Calculated properties

According to hybrid DFT (HSE06), TlAuF6 [R-3m, No. 166] has an E_f of -1.2 eV/atom. At the DFT (PBEsol) level, Pb2SnF6 [P21, No. 4] shows a D_calc of 7.04 g/cc. At the DFT (r2SCAN) level, Ca2AlSbO6 [R-3] shows a net magnetic moment μ of 0.0 μB per atom. According to DFT (PBE), K4PdSn4 [P42/nmc, No. 137] has a calculated lowest direct bandgap of 0.79 eV. According to DFT (r2SCAN), Li2Mg5Ni3O10 [P-1] (remark: the magnetic order is undecided) has a maximum local magnetic moment of 1.28 Bohr magnetons, a volume magnetization μ0M of 0.26 T, an abs(P(EF)) of 100 % and an energy gain of the FM state over the most stable alternative spin configuration of 0.0 meV per magnetic atom. According to DFT (PBE), AcPo [Pm-3m, No. 221] has an E_f of -1.1 eV/atom. According to r²SCAN+rVV10, ZrOS (zirconium oxysulfide) [P3m1, No. 156] has an E_f of -2.6 eV/atom. According to r²SCAN+U, MgMnFeCl6 [Pnn2] has a largest altermagnetic splitting between spin-up and spin-down bands of 0.49 eV, a mean altermagnetic band splitting of 0.073 eV and an energy of the lowest non-altermagnetic order relative to the lowest altermagnetic order of 0.3 meV per magnetic atom. At the DFT (PBEsol) level, Na6AgO2Cl [P4/mmm, No. 123] shows a net magnetic moment μ of 0.0 μB per atom. According to hybrid DFT (HSE06), AlB3O6 (aluminum metaborate) [C2, No. 5] has a calculated band gap of 7.4 eV. According to DFT (PBE), TiS (titanium monosulfide) [Pm-3m, No. 221] has a volume per atom of 14 Å^3/atom. As measured, TiS (R-3m) has a volume of 14.86 Å³/atom (diffraction). According to a learned potential, which relaxed it where DFT didn't, Na4Cd2B2O7 [C2, No. 5] has an equilibrium volume predicted by a machine-learned interatomic potential of 12.79 Å^3/atom, a formation energy (MLIP relaxation, no DFT) of -1.981 eV/atom and a ΔE_hull from MLFF-only structural relaxation of 97 meV atom⁻¹. At the DFT (r2SCAN) level, Re4CoAl3 [P4/mmm, No. 123] shows a net magnetic moment μ of 0.0 μB per atom. According to DFT (PBE), CsCl-type HfCo has a D_calc of 12.39 g/cc, a signed distance to the hull of all other phases (positive above) of -54 meV atom⁻¹, an atomization energy per atom of 6.10 eV/atom and a N(EF) of 0.62 per eV per atom. At the DFT (r2SCAN) level, Cr6GaGe [Pm-3, No. 200] (no spin) shows a D_calc of 8.01 g/cc, an atomization energy per atom of 3.34 eV/atom and a N(EF) of 0.78 per eV per atom. According to r²SCAN+D4, GeSbI [P3m1] has a volume per atom of 35 Å^3/atom. According to DFT (r2SCAN), GdVB4 [Cmmm] has a maximum local magnetic moment of 6.96 Bohr magnetons, a volume magnetization μ0M of 1.32 T, an abs(P(EF)) of 23 % and an energy gain of the FM state over the most stable alternative spin configuration of 5 meV per magnetic atom. At the r²SCAN+D4 level, TiNb2Br6 [P1] shows an E_f of -1.1 eV/atom. According to DFT (r2SCAN), ZnBeSe2 [P63mc, No. 186] has a net magnetic moment μ of 0.0 μB per atom. At the DFT (r2SCAN) level, W3Ni3SiP2 [P-62m, No. 189] shows a D_calc of 12.29 g/cc, a signed distance to the hull of all other phases (positive above) of 70 meV atom⁻¹, an atomization energy per atom of 5.82 eV/atom and a N(EF) of 0.28 per eV per atom. At the r²SCAN+U level, BaMnTc2O6 [Pmc21, No. 26] shows a maximum local magnetic moment of 4.32 Bohr magnetons and a volume magnetization μ0M of 0.00 T. At the DFT (r2SCAN) level, NbCrB4 [P6/mmm] (no spin) shows a volume per atom of 8 Å^3/atom. According to DFT (PBE), CaRu6B4 [P-6m2, No. 187] has a rigidity modulus of 108 GPa and an elastic modulus of 281 GPa. At the r²SCAN, static, by perturbation theory level, BaB2O3F2 [P31m, No. 157] shows a static Kurtz–Perry coefficient dKP of 1.23 pm/V and a maximum static SHG coefficient for parallel polarizations of 2.39 pm/V. According to DFT (r2SCAN), C2I [Pmma, No. 51] has a D_calc of 4.08 g/cc, a signed distance to the hull of all other phases (positive above) of 50 meV atom⁻¹, an atomization energy per atom of 5.45 eV/atom and a N(EF) of 0.18 per eV per atom. According to DFT (r2SCAN), SrTiN2 [P4/nmm, No. 129] has a net magnetic moment μ of 0.0 μB per atom. According to the RPA on formation and cohesion (on PBEsol's orbitals), LaTl2 [Cmmm, No. 65] has a RPA formation energy of -0.41 eV/atom. According to DFT (r2SCAN), SrRu2P2 [I4/mmm, No. 139] has a volume per atom of 18 Å^3/atom. According to DFT (r2SCAN), CoCrO4 (cobalt chromate) [I41md, No. 109] has an E_f of -1.6 eV/atom. At the DFT (r2SCAN) level, Na4FeO3 [C2/m, No. 12] shows a volume per atom of 17 Å^3/atom. In experiments on Na4FeO3 (Cc), the volume is 14.99 Å³/atom (diffraction). At the DFT (PBE) level, BeAlB [P-62m] shows a net magnetic moment μ of 0.0 μB per atom. At the r²SCAN+U level, NaFeAlF7 [Imma, No. 74] shows a calculated lowest direct bandgap of 3.73 eV.